Calculated properties

With TPSS, we obtain for Ta3Ir in Pm-3n a computed band gap of 0.0 eV. Measurements on Ta3Ir (Pm-3n) find a band gap of 0 eV (A15, a metal, no gap).
With B3PW91, we obtain for Sc$_{2}$GeSb$_{2}$Te$_{7}$ in P$\bar{3}$m1, trigonal (+1% biaxial strain in the (0001) plane) a computed band gap of 1.2 eV.
Calculations on Al$_{3}$Se$_{2}$S$_{2}$ in C2/m, monoclinic with HSEsol yield a computed band gap of 0.0 eV.
With HSE06, we obtain for half-Heusler TiIrSb in F$\bar{4}$3m, cubic (+2.4% uniaxial strain along [110], other dimensions held) a computed band gap of 1.6 eV. Measurements on unstrained TiIrSb (F-43m) find an optical gap of 2.4 eV (diffuse reflectance).
With PBEsol, we obtain for Ba2AgP in R-3m a computed band gap of 0.6 eV.
With HISS, we obtain for the Pd-Ag-Zn compound Pd$_{2}$Ag$_{2}$Zn in I4/mmm, tetragonal a computed band gap of 0.0 eV.
With PBEsol, we obtain for SrBr$_{2}$ (strontium bromide) in P4$_{2}$/mnm, tetragonal (on the lattice of CaBr2) a computed band gap of 4.7 eV.
Calculations on ZnSb2 in Immm with r2SCAN yield a computed band gap of 0.0 eV.
Calculations on HfMnCuRh in F-43m (on the lattice of HfMnIrRh) with mBEEF yield a computed band gap of 0.0 eV.
Calculations on NaAg2InCl6 in R3 (-4.5% biaxial strain in the (0001) plane, other dimensions held) with N12 yield a computed band gap of 2.2 eV.
With HISS, we obtain for NaAlSe2 in I-42d a computed band gap of 4.1 eV.
Calculations on the Ca-Au-Bi compound Ca$_{2}$AuBi in Immm, orthorhombic with r2SCAN yield a computed band gap of 0.2 eV.
Calculations on Rb$_{2}$InGaH$_{4}$ (rubidium indium gallium hydride) in Amm2, orthorhombic (on the lattice of K2InGaH4) with HSE06 yield a computed band gap of 1.8 eV.
With PBE0, we obtain for K$_{2}$Mg$_{2}$Si$_{2}$O$_{7}$ in P$\bar{3}$1m, trigonal a computed band gap of 7.8 eV.
Calculations on MoWN (molybdenum tungsten nitride) in Pmmn, orthorhombic with PBEsol+DMFT yield a computed band gap of 0.0 eV.
Calculations on K$_{2}$ScSbTe$_{3}$S in Pm, monoclinic (+2.4% uniaxial strain along [001], other dimensions held) with HSEsol yield a computed band gap of 1.9 eV.
Calculations on C40 CrSi$_{2}$ in P6$_{2}$22, hexagonal (at 10 GPa) with GW (G₀W₀@r2SCAN) yield a computed band gap of 0.6 eV. When CrSi2 (C40, P6222) at ambient pressure is measured, the band gap is 0.35 eV (single crystal).
With LAK, we obtain for TiMo$_{2}$B$_{4}$ (titanium molybdenum boride) in Immm, orthorhombic a computed band gap of 0.0 eV.
Calculations on Sb$_{3}$Te$_{2}$ in R$\bar{3}$m, rhombohedral with r2SCAN yield a computed band gap of 0.0 eV.
Calculations on Sr$_{2}$MnSnO$_{6}$ (strontium manganese tin oxide) in I4/m, tetragonal (-2.4% biaxial strain in the (001) plane) with HSE06 yield a computed band gap of 2.4 eV.
With r2SCAN+SOC, we obtain for Hf$_{2}$CuC (hafnium copper carbide) in P6$_{3}$/mmc, hexagonal a computed band gap of 0.0 eV.
Calculations on InAl$_{2}$N$_{3}$ (indium aluminum nitride) in P$\bar{3}$m1, trigonal (+1.6% uniaxial strain along [11-20]) with optB88-vdW yield a computed band gap of 2.2 eV.
Calculations on HgInAsSe in R3m with HSE06 yield a computed band gap of 0.2 eV.
Calculations on AlGeSb in R-3m (on the lattice of GaGeSb) with HSE06 yield a computed band gap of 0.0 eV.